crystal; symmetry; case; measured; functional; remark; top optical phonon [cm⁻¹]
MgGa2O4; Cmcm; -; MgGa2O4 (alloy, Fd-3m): highest zone-centre phonon = 744 cm⁻¹ (Raman); r²SCAN; without LO-TO splitting; 720
YLuHgO2; I4mm; on the lattice of YLuAgO2; -; r²SCAN; without LO-TO splitting; 542
Cd2Sn3O8; C2/m; at 4.5 GPa; -; PBEsol; without LO-TO splitting; 650
CuHf2P3; P-4m2; -; -; HSE06; without LO-TO splitting; 331
NaGaSiO4; I-4; -; -; PET-OMAD-S (machine-learned potential); without LO-TO splitting; 899
MgCd3Zn2Se6; P3m1; -; -; PBEsol; without LO-TO splitting; 306
RuWO5; I4mm; -; -; PBEsol; without LO-TO splitting; 960
delta-tungsten mononitride; -; +1.8% shear strain between [1-100] and [11-20]; -; PBEsol; without LO-TO splitting; 482
Ti3RhPt2; P4/mmm; -; -; PBEsol; without LO-TO splitting; 278
SnGe2SiO8; Cmmm; -; -; r²SCAN; without LO-TO splitting; 866
MgHg4STe4; Imm2; -3% uniaxial strain along [001]; -; N12; without LO-TO splitting; 294
CaPtCu2; R3m; on the lattice of CaNiCu2; -; PBEsol; without LO-TO splitting; 289
Na3Ag3Sb2; R-3m; -; -; r²SCAN; without LO-TO splitting; 219
MgYIr2Ga2; P-3m1; -1% biaxial strain in the (0001) plane; -; MACE-MPA-0 (machine-learned potential); without LO-TO splitting; 268
Mg2Hf2Ti; I4/mmm; -; -; HSE06; without LO-TO splitting; 238
Cu3PS4; Pmn21; -1.6% biaxial strain in the (001) plane; unstrained Cu3PS4 (Pmn21): highest zone-centre phonon = 539 cm⁻¹ (298 K, A' mode, IR and Raman); PBEsol; without LO-TO splitting; 505